Simulation summary

compound & symmetry & case & measured & theory & remark & result \\
\hline
MnSiO3 & R3c & at 2.5 GPa & MnSiO3 (rhodonite, P-1) at ambient pressure: density = 3.71 g/cm³ (298 K) & DFT-PBEsol & - & lattice constant a 4.941 Å; lattice constant c 12.17 Å; density 5.075 g/cm³; mean distance to the nearest neighbour 1.849 Å; mean distance from the Si site to its 6 nearest neighbours 1.799 Å \\
orthorhombic Fe$_5$Pt & Cmmm, No. 65 & - & - & LDA (VWN) & - & density of states within about 0.2 eV of the Fermi level 0.721 states/eV per atom; spin polarisation near the Fermi level -38.45 %; largest spin moment on one atom 2.762 μB \\
Bi$_2$Se$_2$Te & - & 2D sheet & - & DFT-HSE06 & - & calculated band gap 1.70 eV \\
trigonal ordered In$_{0.5}$Al$_{0.5}$N & P3m1, No. 156 & under biaxial strain of +1.5% in the (0001) plane, other dimensions fixed & In0.5Al0.5N (alloy, wurtzite, P63mc): optical gap = 2.56 eV (film, sputtered on sapphire, degenerate n-type 10^20-10^21 cm-3, Burstein-Moss shifted) & PBE0 & - & calculated band gap 2.56 eV \\
rhombohedral WBa$_3$O$_6$ & R-3, No. 148 & - & - & DFT-r2SCAN & - & calculated smallest direct gap 3.435 eV \\
LaSb2CoO6 & R3 & at 7.5 GPa & - & DFT-PBEsol & - & volume 12.5 Å³ per atom \\
orthorhombic GaIn$_4$Sb$_3$As$_2$ & Imm2, No. 44 & - & - & DFT-PBE & - & calculated band gap 0.00 eV \\
Nb$_2$CSb MAX phase & P6$_3$/mmc, No. 194 & - & - & DFT-r2SCAN & - & formation energy -0.51 eV per atom \\
WMoSe3Te & P3m1 & +1.6% biaxial strain in the (0001) plane & - & HSE06@PBE & - & calculated smallest direct gap 1.337 eV \\
monoclinic ordered In$_{0.25}$Al$_{0.75}$As & P2/m, No. 10 & at 7.5 GPa & - & DFT-r2SCAN & - & density of states within about 0.2 eV of the Fermi level 0.197 states/eV per atom \\
Pb2Pd3Al & R-3m & - & - & DFT-PBE & - & density 10.88 g/cm³; mean distance to the nearest neighbour 2.756 Å; lattice constant a 5.728 Å; lattice constant c 12.26 Å; mean distance from the Al site to its 6 nearest neighbours 2.628 Å \\
trigonal PtCo$_2$Fe$_3$ & P-3m1, No. 164 & shear strain of +3.38% between the [11-20] and [0001] directions & - & DFT-PBEsol & - & calculated band gap 0.00 eV \\
Ruddlesden–Popper Sn$_2$Ba$_3$O$_7$ & - & - & - & rigid-ion Morse (force field) & - & shear modulus (Hill average) 58.53 GPa; Young's modulus (Hill average) 150.6 GPa; highest zone-centre vibration of the computed cell 809.1 cm⁻¹; Poisson's ratio (Hill average) 0.286; longitudinal speed of sound in a polycrystal 5.346 km/s; transverse speed of sound in a polycrystal 2.926 km/s \\
ordered Sn$_{0.5}$Ge$_{0.5}$S & - & 2D sheet & - & MACE-MPA-0 (machine-learned potential) & doubtful: it includes the strain energy of another functional's geometry & formation energy -0.33 eV per atom \\
rhombohedral NbBiK$_4$Cl$_{12}$ & R-3m, No. 166 & - & - & DFT-PBEsol & - & density 2.746 g/cm³; mean distance to the nearest neighbour 2.668 Å; lattice constant a 7.214 Å; lattice constant c 35.57 Å; mean distance from the Nb site to its 6 nearest neighbours 2.358 Å \\
InY2AlN4 & P-4m2 & +0.5% uniaxial strain along [100] & - & DFT-PBE & - & energy relative to the unstrained cell 0.095 meV/atom; uniaxial stress, positive in tension 0.483 GPa \\
Sr2TiPbO6 & P4/mmm & at 7.5 GPa & - & DFT (LDA) & - & volume 12.5 Å³ per atom \\
CaPdCdGa2 & P4/nmm & - & - & MACE-MPA-0 (machine-learned potential) & - & shear modulus (Hill average) 16.34 GPa; Young's modulus (Hill average) 44.36 GPa; elastic constant C11 62.06 GPa; elastic constant C12 37.95 GPa; elastic constant C13 50.09 GPa; elastic constant C33 80.68 GPa \\
tetragonal ordered ZnS$_{0.5}$Se$_{0.5}$ & P-4m2, No. 115 & -1.5% uniaxial deformation along [100], cell otherwise fixed & - & SevenNet-l3i5 (machine-learned potential) & - & lowest optical phonon at the zone centre (negative if imaginary) 77.23 cm⁻¹ \\
trigonal Nb$_2$TaHfN$_4$ & P3m1, No. 156 & - & - & PET-MAD-S 1.6 (machine-learned potential) & - & elastic constant C44 191.3 GPa; Poisson's ratio (Hill average) 0.183; longitudinal speed of sound in a polycrystal 6.881 km/s; transverse speed of sound in a polycrystal 4.285 km/s; elastic Debye temperature 630.5 K \\
AgMnF5 & Immm & - & - & PBE+U & - & formation energy -2.21 eV per atom \\
tetragonal HgCd$_2$Te$_3$ & I-4m2, No. 119 & under biaxial strain of -1.6% in the (001) plane & - & DFT-PBEsol & - & strain normal to the (001) plane 2.194 % \\
LuAuSn & P63mc & at 1.5 GPa & - & TPSS & - & density of states at the Fermi level 0.152 states/eV per atom \\
tetragonal perovskite Ti$_2$LaLiO$_6$ & - & - & - & r2SCANh & - & calculated smallest direct gap 3.455 eV \\
rhombohedral CuCo$_3$WTa & R3m, No. 160 & under biaxial strain of -0.5% in the (0001) plane & - & DFT-PBE & - & volume 12.5 Å³ per atom \\
orthorhombic NiFe$_2$ & Cmme, No. 67 & - & - & DFT-PBEsol & - & net magnetic moment 1.70 μB per atom \\
tetragonal ordered GaP$_{0.5}$Sb$_{0.5}$ & P-4m2, No. 115 & under biaxial strain of +1% in the (001) plane & - & PET-OMAD-S (machine-learned potential) & - & lowest optical phonon at the zone centre (negative if imaginary) 74.58 cm⁻¹ \\
monoclinic Cu$_2$Te & C2/c, No. 15 & - & - & DFT-r2SCAN & doubtful: it includes the strain energy of another functional's geometry & energy relative to the Fm-3m structure 27.88 meV/atom \\
Mo2S3Se & P3m1 & +3% biaxial strain in the (0001) plane & Mo2S3Se (alloy, P63/mmc): optical gap = 1.79 eV (1 layer, photoluminescence) & GW (G0W0@LDA) & doubtful & calculated band gap 0.74 eV \\
cubic ordered Ge$_{0.125}$Si$_{0.875}$ & P-43m, No. 215 & under biaxial strain of -2.25% in the (001) plane & - & DFT-PBE & - & energy relative to the unstrained cell 11.22 meV/atom; mean in-plane stress, positive in tension -3.957 GPa \\
hexagonal BP & P6$_3$/mmc, No. 194 & - & BP (F-43m): volume = 11.68 Å³/atom (diffraction) & DFT (LDA) & - & volume 15.5 Å³ per atom \\
rhombohedral WV$_8$Ta$_3$ & R3m, No. 160 & under biaxial strain of +2.4% in the (0001) plane & - & DFT-PBE & - & calculated band gap 0.00 eV \\